PBEsol+DMFT predicts that H6VO3F3 in R3m has a computed electronic band gap of 1.98 eV.
In the lab, Cu2CdSiS4 (Pmn21) at ambient pressure shows a volume of 19.24 Å³/atom (diffraction). PET-OMat-S (machine-learned potential) predicts that Cu2CdSiS4 in Pmn21 (at 7.5 GPa) has a V/N of 18.0 Å³/atom.
Experiment gives CrRhAs (P-62m) a volume of 14.58 Å³/atom (diffraction). r²SCAN gives CrRhAs in P-62m (spins parallel) a V/N of 15.1 Å³/atom.
MACE-MPA-0 (machine-learned potential) predicts that CdH12TeO9 in R3 has a GH of 15.21 GPa, a Young's modulus E in the Hill approximation of 38.73 GPa, a c11 of 62.25 GPa, a c12 of 27.84 GPa, a c13 of 10.05 GPa and a c33 of 44.50 GPa.